Computed values

When HfSiO4 (I41/amd) is measured, the volume is 10.73 Å³/atom (diffraction). Calculations on HfSiO4 in I41/amd with r²SCAN yield a cell volume per atom of 11 Å³ per atom. With r2SCAN+rVV10, we obtain for trigonal Ca4H2O5 in P-3m1 a cell volume per atom of 12 Å³ per atom. Calculations on Chevrel-phase Mo6S8Tb with r²SCAN yield a cell volume per atom of 18 Å³ per atom. Calculations on a chemically disordered alloy of Sn0.481Hf0.519Se2 in P-3m1 with r2SCAN+rVV10 yield a cell volume per atom of 26 Å³ per atom.